Simulation summary

PBEsol run on In3AlP2As2 (P3m1, #156), -3% uniaxial strain along [1-100] finished: strain energy = 6.068 meV/atom, uniaxial normal stress (compression negative) = -2.516 GPa
EAM (force field) run on Pt2Au3 (R-3m), -2% biaxial strain in the (0001) plane finished: lowest ω_opt(Γ) (< 0 if imaginary) = 26.87 cm-1
WC run on wurtzite indium antimonide finished: average volume per atom = 34 Å³ per atom [expt.: InSb (F-43m): volume 34.12 Å³/atom (diffraction)]
optB88-vdW run on NbZn (P21/m) (remark: doubtful) finished: average band velocity magnitude at EF = 3.203 10⁵ m/s
rVV10 run on ordered In1.5Al0.5S3 (Cm, #8), +3.6% shear strain between [100] and [010] (remark: doubtful: the cells may differ in a second way, such as a distortion that only some of them made, so their differences needn't come from the stated change) finished: strain energy = 0.583 meV/atom, shear stress = 0.794 GPa
r2SCAN+D3(BJ) run on VO2At (Cmcm, #63) finished: electronic DOS in a window of about ±0.2 eV centered on the Fermi energy = 0.263 states/eV per atom, spin polarization near the Fermi level = 53.60 %, highest spin moment of any atom = 0.858 μ_B
PBEsol+D3(BJ) run on Sb2N2TeSe (P-1) finished: hole effective mass mh* harmonically averaged over directions = 0.237 m_e
SOGGA run on Al2TeSe4 (I4/m, #87), -2% uniaxial strain along [110] (remark: without LO-TO splitting) finished: maximum zone-center phonon frequency (no LO-TO splitting) = 402 cm-1
PBEsol run on Cs2AgTlCl2F4 (I4/mmm) finished: me* = 0.57 m_e
r2SCAN run on Sc3CuGa2AlGe2 (Amm2) finished: formation energy from the elements = -0.7 eV/atom
HSE06 run on TaNb2N3 (P-62c, #190) finished: highest Γ-point phonon frequency of the simulation cell = 704.5 cm-1, E_mix (ref. TaN and NbN, both P-62m) = -5.445 meV/atom
PET-MAD-S 1.6 (machine-learned potential) run on InGa3As2SbP (Pm) finished: polycrystalline shear modulus in the Voigt-Reuss-Hill approximation = 34.14 GPa, E_VRH = 85.78 GPa, highest Γ-point phonon frequency of the simulation cell = 316.2 cm-1, E_mix (ref. InGa3As2Sb2 and InGa3As2P2, both Amm2) = 24.89 meV/atom, ν_VRH = 0.257, calculated Vickers hardness (empirical relation) = 5.154 GPa
vdW-DF run on MgSc2Se (R-3m) finished: formation energy from the elements = -0.7 eV/atom
r2SCAN run on lanthanum yttrium oxide (LaYO3) (P-3m1, #164) finished: calculated electronic band gap = 4.4 eV
GW (G₀W₀@PBEsol) run on double perovskite Ba2CdWO6 (Fm-3m) finished: calculated electronic band gap = 4.6 eV
PET-OMat-S (machine-learned potential) run on NiTe5 (P2/m, #10) finished: highest Γ-point phonon frequency of the simulation cell = 216.9 cm-1
optPBE-vdW run on ordered In0.4Sc0.6N (R3m, #160) finished: hole effective mass mh* harmonically averaged over directions = 0.797 m_e
PBEsol run on Hg3Zn3S5Se (P3m1) (remark: doubtful: two programs disagree under PBEsol) finished: average volume per atom = 23 Å³ per atom
r2SCAN run on Cu4TiTe2S2 (Fmm2, #42) finished: highest Γ-point phonon frequency of the simulation cell = 379.9 cm-1, E_mix (ref. Cu4TiS4 and Cu4TiTe4, both I-42m) = 40.72 meV/atom
HSE06 run on Cu2ZnCdV2O8 (C2/m, #12), +4.5% biaxial strain in the (001) plane finished: calculated electronic band gap = 2.7 eV
r2SCAN run on MgZnPb2As4 (I-4), -1.2% uniaxial strain along [100] finished: lattice parameter c = 12.29 angstrom, density = 5.994 g/cm³, mean nearest-neighbor separation = 2.550 angstrom, shortest center-to-vertex distance in the Mg coordination polyhedron = 2.605 angstrom, distance from Mg to its farthest first-shell neighbor = 2.606 angstrom, ⟨ε⊥⟩ = 0.445 %
LDA run on HfNi4Al3 (P4/mmm, #123) finished: average volume per atom = 12 Å³ per atom
PBEsol0 run on ScIn2N3 (P-3m1, #164), -1.5% biaxial strain in the (0001) plane finished: calculated direct band gap = 2.929 eV
PET-OMAD-S (machine-learned potential) run on Ta2TiWSi4 (Pmm2) finished: polycrystalline shear modulus in the Voigt-Reuss-Hill approximation = 55.67 GPa, E_VRH = 151.6 GPa, ν_VRH = 0.361, polycrystalline longitudinal sound velocity = 5.132 km s⁻¹, transverse elastic wave velocity in the polycrystal = 2.390 km s⁻¹, θD from the mean sound velocity = 324.6 K
PBEsol run on Tl2CdPbBr6 (R3) finished: compression modulus = 24 GPa
r2SCAN run on chalcopyrite zinc silicon nitride finished: low-frequency dielectric constant = 9
HSE06 run on Hg3ZnSe3Te (R3m) finished: average volume per atom = 29 Å³ per atom
MACE-MPA-0 (machine-learned potential) run on rhombohedral vanadium sesquioxide, -2% biaxial strain in the (10-10) plane finished: lowest ω_opt(Γ) (< 0 if imaginary) = 166.1 cm-1
revTPSS run on In5AlP6 (P-4m2, #115) finished: me* = 0.09 m_e
r2SCAN run on SrCa2SSe2 (Immm, #71), -3.6% biaxial strain in the (001) plane finished: distance from S to its farthest first-shell neighbor = 2.914 angstrom, out-of-plane strain normal to (001) = 2.361 %
HSE06 run on SrCaPt3Zn (R3m, #160), +1.5% uniaxial strain along [1-100], other dimensions held finished: electronic DOS in a window of about ±0.2 eV centered on the Fermi energy = 0.247 states/eV per atom, strain energy = 2.588 meV/atom, uniaxial normal stress (compression negative) = 2.743 GPa
r2SCAN run on alpha-sodium aluminate finished: lattice thermal conductivity (κxx + κyy + κzz)/3 at 300 K = 22.88 W/mK, lattice thermal conductivity perpendicular to the c axis at 300 K = 27.93 W/mK, lattice thermal conductivity parallel to c (300 K) = 12.77 W/mK, average lattice thermal conductivity of the isotopically pure crystal at 300 K = 22.90 W/mK